Computed values

formula, space group, system, method, remark, volume [Å³/atom], observed
Au3In5Sn3Sb, Amm2, -, DFT-PBEsol, -, 25.5, -
PdNiSi2, P21, -1.5% uniaxial strain along [001], DFT-PBEsol, -, 12.6, -
Ta3NbFe2C, Fd-3m, -, DFT-PBE, -, 14.3, -
TiO2, Fd-3m, -2.4% biaxial strain in the (001) plane, PBE+U, -, 25.4, unstrained TiO2 (P42/mnm): volume 10.41 Å³/atom (diffraction)
In2AlAsSb2, "P3m1, no. 156", +2% biaxial strain parallel to (0001), DFT (LDA), -, 30.7, -
alpha-cristobalite SiO2, P41212, +1% biaxial strain in the (110) plane, non-SCC DFTB (tight binding), -, 13.8, unstrained SiO2 (P41212): volume 14.27 Å³/atom (diffraction)
SbTaSe4, P-6m2, -3% biaxial strain in the (0001) plane, rev-vdW-DF2, -, 23.7, -
ordered In0.125Ga0.625Sc0.25N, "P-42m, no. 111", -, DFT-PBEsol, -, 12.5, -
Sc2InGaO6, P-6m2, -, MACE-MPA-0 (machine-learned potential), -, 12.4, -
GeSnO4, P63mc, -, rigid-ion Morse (force field), -, 24.7, -
PtMoTe4, "P2/m, no. 10", 1 GPa, optB88-vdW, -, 27.1, -
open-framework elemental silicon (Si24), "Cmcm, no. 63", -, PET-MAD-S 1.6 (machine-learned potential), -, 21.8, "Si (Fd-3m): volume 20.02 Å³/atom (298 K, diffraction)"
aluminium arsenate (AlAsO4), "I-4, no. 82", -, DFT-PBEsol, -, 16.5, AlAsO4 (P3121): volume 13.68 Å³/atom (diffraction)
MnFeCo6, "Fm-3m, no. 225", -, MEAM (force field), -, 11.2, -
Ru2PtNi, "P4/mmm, no. 123", -2.4% axial strain in the [100] direction, PET-OMat-S (machine-learned potential), -, 13.5, -
Sn2Ge3Si3, P3m1, -, PET-OMAD-S (machine-learned potential), -, 24.4, -
ZrNi, "P4/mmm, no. 123", 7.5 GPa, EAM (force field), -, 14.9, ZrNi (Cmcm) at ambient pressure: volume 16.65 Å³/atom (diffraction)
Al3BN4, "P3m1, no. 156", -, LAK, -, 9.4, -
Ga2NP, "P3m1, no. 156", -, DFT (LDA), -, 14.4, -
ordered Ta0.6Nb0.4C, "R-3m, no. 166", -, DFT (r2SCAN), -, 11.3, -
Cs2Te3, Cmc21, -, PET-OMAD-S (machine-learned potential), -, 42.3, -
TaZn2, "Fd-3m, no. 227", -1% axial strain in the [111] direction, DFT-PBE, -, 14.8, -
Ga4As3, "R-3m, no. 166", -, DFT-PBEsol, -, 18.9, -
AlB7N8, "Pmm2, no. 25", -, GFN1-xTB (tight binding), doubtful: it relaxed to a cell whose proportions differ from the given one's by over 8%, 10.6, -
La3FeAl2O9, "P4/mmm, no. 123", +1% axial strain in the [001] direction, DFT-PBEsol, -, 11.0, -
Mo3FeN4, "P2/m, no. 10", -, SevenNet-0 (machine-learned potential), -, 9.9, -
TiAu, "Pmma, no. 51", 9 GPa, EAM (force field), -, 16.8, TiAu (Pm-3m) at ambient pressure: volume 17.23 Å³/atom (diffraction)
GaSnN2, R-3m, at 7.5 GPa, r2SCAN+rVV10, -, 11.3, -
CaB2PtO6, "R-3, no. 148", +1% biaxial strain parallel to (10-10), DFT-PBE, -, 11.1, -
Sc2H3P3O9, "P6_3/m, no. 176", +2.4% biaxial strain parallel to (0001), DFT-PBE, -, 15.1, "unstrained Sc2H3P3O9 (P63/m): volume 13.52 Å³/atom (293 K, diffraction)"
delafossite copper tantalum nitride, "R-3m, no. 166", -1.6% biaxial strain parallel to (10-10), PET-OMAD-S (machine-learned potential), -, 11.9, "unstrained CuTaN2 (R-3m): volume 12.38 Å³/atom (293 K, diffraction)"
Cu2O, Pn-3m, +2.4% biaxial strain in the (001) plane, rigid-ion Morse (force field), -, 12.9, unstrained Cu2O (Pn-3m): volume 12.97 Å³/atom (diffraction)